tetragonal Fe$_2$Co$_2$N (P4/mmm), -1.6% biaxial strain in the (001) plane by MACE-MPA-0 (machine-learned potential) -> average volume per atom 10.3 A^3/atom
inverse spinel MgGa$_2$O$_4$ (Imma) by vdW-DF -> average volume per atom 11.0 A^3/atom
tetragonal HfNiTi$_2$Si$_4$ (P4/mmm) by PBEsol -> electronic density of states near the Fermi level (within about 0.2 eV) 0.576 states/eV per atom
orthorhombic NaLaZr$_2$O$_6$ (Imm2) by SevenNet-0 (machine-learned potential) -> average volume per atom 13.9 A^3/atom
rhombohedral ordered InP$_{0.8}$As$_{0.2}$ (R3m), +6.75% shear strain between [0001] and [1-100] by HSE06 -> calculated minimum direct energy gap 0.932 eV
trigonal LiCrAsI (P3m1) by PBEsol+U -> average volume per atom 21.6 A^3/atom
MoSeTe (P21/m), +1.6% biaxial strain in the (001) plane, other dimensions held by PBE+D3(BJ) -> electronic density of states near the Fermi level (within about 0.4 eV) 0.369 states/eV per atom, strain energy per atom 6.527 meV/atom, mean biaxial stress (tension positive) 2.928 GPa
ZnSe (P63mc), on the lattice of ZnS by PBEsol (remark: without LO-TO splitting) -> maximum zone-center phonon frequency (no LO-TO splitting) 289 1/cm [experiment: unstrained ZnSe (zincblende, F-43m): highest zone-centre phonon 207 cm⁻¹ (Raman scattering)]
GaAl3N4 (P3m1), -1% biaxial strain in the (0001) plane by PBE -> calculated minimum direct energy gap 3.119 eV [experiment: Al0.75Ga0.25N (alloy, wurtzite, P63mc): band gap 5.25 eV (film, 300 K, deep-UV photoluminescence)]
monoclinic Co$_2$Pt$_2$PdNi (C2/m), at 1.5 GPa by SevenNet-0 (machine-learned potential) -> average volume per atom 13.4 A^3/atom
trigonal Sr$_2$PH (P3m1) by PET-OMat-S (machine-learned potential) (remark: without LO-TO splitting) -> maximum zone-center phonon frequency (no LO-TO splitting) 736 1/cm
tetragonal Cs$_3$CoBr$_5$ (I4/mcm) by PBEsol -> average volume per atom 37.5 A^3/atom [experiment: volume 37.39 Å³/atom (diffraction)]